DFT results

* AuGaNiTi (F-43m, #216): vdW-DF3-opt1 volume per atom 14 Å³ per atom
* N$_2$NbRuZr (R3m, #160): DFT-r2SCAN volume per atom 12 Å³ per atom
* 1T-platinum disulfide (P-3m1, #164): GFN1-xTB (tight binding) (remark: doubtful: it relaxed to a cell whose proportions differ from the given one's by over 8%) volume per atom 16 Å³ per atom; vs lab value: volume 18.26 Å³/atom (diffraction)
* rock-salt plutonium monoantimonide: DFT-PBEsol volume per atom 29 Å³ per atom; vs lab value: volume 30.39 Å³/atom (diffraction)
* Al$_6$AsGa$_2$N$_6$P (Cm, #8): DFT-r2SCAN volume per atom 13 Å³ per atom
* NiPt$_2$Si$_3$Ti$_3$ (P3m1, #156), +1% uniaxial strain along [11-20]: DFT-r2SCAN volume per atom 16 Å³ per atom
* Hf$_2$S$_{10}$SnTi$_2$ (C2/m, #12), +2.4% biaxial strain in the (100) plane: PET-MAD-S 1.6+D3(BJ) (machine-learned potential) volume per atom 22 Å³ per atom
* As$_3$Ba$_2$Cu$_3$Sr (R32, #155): DFT-PBEsol volume per atom 23 Å³ per atom
* BaCaS$_4$Sr$_2$ (Cmmm, #65), -3% biaxial strain in the (001) plane: PBEsol+D3 volume per atom 25 Å³ per atom
* In4AlPSb4 (Imm2): DFT-r2SCAN volume per atom 32 Å³ per atom
* Au$_6$Hf$_3$Ti (Amm2, #38): PET-OMat-S (machine-learned potential) volume per atom 19 Å³ per atom
* S$_3$Sc$_5$SeSi (Cm, #8), -1.2% biaxial strain in the (010) plane: DFT-PBEsol volume per atom 18 Å³ per atom
* C$_8$H$_6$As$_2$O$_2$Te$_4$ (P-1, #2), at 1.5 GPa: r2SCAN+D3(BJ) volume per atom 15 Å³ per atom
* VAs (I41md): rev-vdW-DF2 volume per atom 15 Å³ per atom
* S$_5$SeSn$_2$Ti (Cm, #8): r2SCAN+D3(BJ) volume per atom 22 Å³ per atom
* LiNOZr (Pmmn, #59): PET-OMAD-S (machine-learned potential) volume per atom 11 Å³ per atom
* Al$_3$CNP$_2$Si (P1, #1): MACE-MPA-0 (machine-learned potential) volume per atom 15 Å³ per atom
* C16H11IO (P1): r2SCAN+D3(BJ) volume per atom 11 Å³ per atom
* Cd$_2$LaNi (Cmcm, #63), -0.75% uniaxial strain along [010]: DFT-PBEsol volume per atom 21 Å³ per atom
* F$_6$HoKNaRb (F-43m, #216): SevenNet-l3i5 (machine-learned potential) volume per atom 18 Å³ per atom
* AgZnInTe3 (Cm): DFT-r2SCAN volume per atom 32 Å³ per atom
* C22H18B2 (P21/c), at 2 GPa: r2SCAN+D3(BJ) volume per atom 8 Å³ per atom; vs lab value: C22H18B2 (P21/c) at ambient pressure: volume 9.31 Å³/atom (108 K, diffraction)
* PbCd3S2Se2 (R3m): DFT-PBEsol volume per atom 29 Å³ per atom
* CrMo$_2$N$_4$Nb (P3m1, #156): DFT-PBEsol volume per atom 10 Å³ per atom